Computed values

We ran PBEsol on tetragonal CuSb3Ti2 in P-4m2 (cell parameters taken from CuTa2Sb3) and found that its bulk modulus B is 103 GPa. When tetragonal Cu6TaTe8V in P-4m2 is calculated with r2SCAN, the calculated band-gap energy is 0.84 eV. When Ba3Mg4Zn2Sb6 in P31m is calculated with r2SCAN, the cell volume per atom is 31.4 Å^3/atom. When Ta2Co5NiAl4 in I4/mmm is calculated with PET-OMat-S (machine-learned potential), the single-crystal elastic constant C44 is 112.5 GPa, the Poisson's ratio νH in the Hill approximation is 0.300, the longitudinal sound speed in the polycrystalline material is 5.701 km/s, the transverse elastic wave velocity in the polycrystal is 3.047 km/s and the elastic Debye temperature θD is 436.5 K. When monoclinic SSe3SiSn in P2_1/m is calculated with HSE06+D3, the calculated density is 4.894 g/cc, the avg. NN distance rNN is 2.457 Å, the unit-cell parameter a is 6.321 Å, the unit cell dimension b is 3.598 Å, the lattice parameter c is 12.41 Å and the angle β between the conventional lattice vectors a and c is 90.70 °. We ran TM on PdCoNiAuIn6 in Pm (-3% biaxial strain in the (001) plane) and found that its electronic density of states near the Fermi level (within about 0.2 eV) is 0.375 states/eV per atom. We ran HSE12 on tetragonal O5SW2 in P4mm (under +3.6% shear between [001] and [110]) and found that its calculated band-gap energy is 1.97 eV. We ran SevenNet-0 (machine-learned potential) on orthorhombic Fe3Mn in Pmmn and found that its cell volume per atom is 10.8 Å^3/atom. We ran PET-OMAD-S (machine-learned potential) on rhombohedral Bi2Te3 in R-3m (at 3 GPa) and found that its cell volume per atom is 30.3 Å^3/atom. In experiments on Bi2Te3 (R-3m) at ambient pressure, the volume is 33.95 Å³/atom (diffraction). When tetragonal Al6CuPt in P4/mmm is calculated with BLYP, the electronic density of states near the Fermi level (within about 0.2 eV) is 0.352 states/eV per atom. We ran PBEsol on tetragonal Co2P2Sm in I4/mmm (-1.6% uniaxial strain parallel to [001]) and found that its average transverse strain is 0.407 %. When rhombohedral BrHHfSe in R3m is calculated with r2SCAN+D3(BJ), the directionally averaged hole effective mass (harmonic mean) is 0.707 m_e, the GH is 26.54 GPa, the VRH-averaged elastic modulus E is 66.27 GPa, the single-crystal elastic constant C11 is 163.5 GPa and the single-crystal elastic constant C12 is 44.48 GPa. We ran r2SCAN on triclinic Ag3AuHg2O8 in P-1 (+2% uniaxial deformation along [100], cell otherwise fixed) and found that its directionally averaged hole effective mass (harmonic mean) is 3.513 m_e, its strain-induced change in total energy is 2.075 meV atom⁻¹ and its uniaxial stress (tension positive) is 2.958 GPa. We ran CAM-B3LYP on monoclinic Ga4In2S5Se in Cm (under +5.4% shear between [010] and [100]) and found that its calculated band-gap energy is 4.61 eV. When trigonal Pt2S2Se4Ti in P-3m1 is calculated with r2SCAN+D3(BJ), the unit-cell parameter a is 3.630 Å, the lattice parameter c is 16.45 Å, the calculated density is 7.236 g/cc and the avg. NN distance rNN is 2.486 Å. When orthorhombic ordered NbW0.5Mo2.5 in Imm2 is calculated with MACE-MPA-0 (machine-learned potential), the cell volume per atom is 16.3 Å^3/atom. When rock-salt HgSe in Fm-3m (at 3 GPa) is calculated with PBEsol, the cell volume per atom is 22.1 Å^3/atom. In experiments on HgSe (F-43m) at ambient pressure, the volume is 27.98 Å³/atom (diffraction). When tetragonal Al3CoNi2 in P4/mmm is calculated with OFR2 (remark: doubtful: it includes the strain energy of another functional's geometry), the enthalpy of formation is -0.64 eV per atom. We ran PBEsol on tetragonal O6Pb2RuTa in P4/mmm ((110) plane strained biaxially by +2%) and found that its cell volume per atom is 13.0 Å^3/atom. When phenanthrene (C14H10) (at 2 GPa) is calculated with SOGGA (remark: doubtful), the average electron effective mass is 2.40 m_e. When tetragonal Br2HTl in I4/mcm is calculated with TASK, the average electron effective mass is 0.40 m_e. We ran HSE06 on TaRuNi4 in F-43m (remark: doubtful) and found that its enthalpy of formation is -0.17 eV per atom. When tetragonal Ge in P4_32_12 ((001) plane strained biaxially by +0.5%) is calculated with GFN1-xTB (tight binding), the directionally averaged hole effective mass (harmonic mean) is 0.204 m_e, the strain-induced change in total energy is 0.495 meV atom⁻¹ and the average in-plane stress (tensile positive) is 0.699 GPa. In the lab, unstrained Ge (Fd-3m) shows a hole mass of 0.28 m_e (298 K). We ran SOGGA on V3Mn4Si in Pmmm (remark: doubtful) and found that its magnetic moment is 0.17 μ_B/atom. When tetragonal NaO2Y in I4_1/amd is calculated with r2SCAN, the cell volume per atom is 13.5 Å^3/atom. Experiment gives NaO2Y (C2/c) a volume of 13.62 Å³/atom (diffraction). When tetragonal CoNbSe2 in P-4m2 ((001) plane strained biaxially by +2.4%) is calculated with LDA, the magnetic moment is 0.05 μ_B/atom. We ran vdW-DF-cx on monoclinic C2O4Sn in C2/c ((001) plane strained biaxially by -1.5%) (remark: doubtful) and found that its directionally averaged hole effective mass (harmonic mean) is 1.343 m_e. When K2NiF4-type La2NiO4 (under +5.4% shear between [100] and [001]) is calculated with r2SCAN (remark: not the ground state), the magnetic moment is 0.28 μ_B/atom. When Sc3Cu2Li in P4/mmm is calculated with PBEsol, the calculated band-gap energy is 0.00 eV. We ran PET-OMat-S (machine-learned potential) on monoclinic Al5Cu3IrNi in Cm (remark: without LO-TO splitting) and found that its highest optical phonon frequency at Γ is 395 cm⁻¹. When monoclinic C3H9ClSi in P2_1/m is calculated with optB88-vdW, the calculated min. direct gap is 5.785 eV. When tetragonal AsLaO4 in I4_1/amd ((001) plane strained biaxially by -2%) is calculated with MACE-MPA-0+D3(BJ) (machine-learned potential), the strain-induced change in total energy is 7.357 meV atom⁻¹ and the average in-plane stress (tensile positive) is -4.033 GPa.